Crystal & Space group & Theory & Result & measured \\
\hline
Ba$_4$BiI$_5$ & Immm & r2SCAN+rVV10 & calculated least direct gap 1.46 eV; calculated band gap with spin-orbit coupling 1.04 eV & - \\
NbO$_5$Ta & Pnma & HSE06 hybrid DFT & calculated least direct gap 3.94 eV; calculated band gap with spin-orbit coupling 3.93 eV; calculated least direct gap with spin-orbit coupling 3.93 eV & - \\
C26H28N6O4S2 & P-1 & HSE06 hybrid DFT & calculated least direct gap 3.82 eV; calculated band gap with spin-orbit coupling 3.80 eV & - \\
AgAlCl$_6$Tl$_2$ & P$\bar{3}$m1 & HSE06 hybrid DFT & calculated least direct gap 4.65 eV; calculated band gap with spin-orbit coupling 4.33 eV; calculated least direct gap with spin-orbit coupling 4.39 eV & - \\
rubidium lanthanum tantalate & P4/mmm & GW (G₀W₀@r2SCAN) & calculated least direct gap 4.67 eV; quasiparticle weight at valence top 0.77; quasiparticle weight at conduction bottom 0.82; calculated band gap with spin-orbit coupling 4.39 eV; calculated least direct gap with spin-orbit coupling 4.61 eV & optical gap = 3.88 eV (roughly, at an unstated temperature, from a Tauc plot, on a powder) \\
Cl$_4$Cs$_2$F$_2$Te & I4/mmm & HSE06 hybrid DFT & calculated least direct gap 3.78 eV; calculated band gap with spin-orbit coupling 3.31 eV; calculated least direct gap with spin-orbit coupling 3.66 eV & - \\
C$_{12}$H$_{12}$CuN$_2$O$_6$ & Cc & HSE06 hybrid DFT & calculated least direct gap 4.18 eV & - \\
AlGaMgSe$_2$Te$_2$ & C2 & r2SCAN+rVV10 & calculated least direct gap 2.12 eV; calculated band gap with spin-orbit coupling 1.90 eV & - \\
CoNb$_2$S$_4$ & Pnnm & HSE06 hybrid DFT & calculated least direct gap 0.33 eV & - \\
AgGaAt4 & I-4 & HSE06 hybrid DFT & calculated least direct gap 2.27 eV; calculated band gap with spin-orbit coupling 1.32 eV; calculated least direct gap with spin-orbit coupling 1.32 eV & - \\
F$_8$Mn$_2$Si & C2/m & HSE06 hybrid DFT & calculated least direct gap 6.19 eV & - \\
F$_6$KLiV & C2 & HSE06 hybrid DFT & calculated least direct gap 3.41 eV & - \\